DFT results

Formula	Symmetry	Case	expt.	Method	Remark	Cell volume per atom [Å3/atom]
Sr2HfNbO6	P4/mmm	-	-	SevenNet-0 (machine-learned potential)	-	13.9
anatase HfO2	-	-	HfO2 (P21/c): volume 11.53 Å³/atom (diffraction)	rVV10	-	14.3
hexagonal ordered WSe0.5Te1.5	P-6m2, #187	P3m1 ordered phase, 15% dissimilar pairs	-	PBE+D3(BJ)	-	23.1
orthorhombic AuBiH4	Cmmm, #65	under an applied pressure of 1.5 GPa	-	PBE+D3(BJ)	doubtful	12.1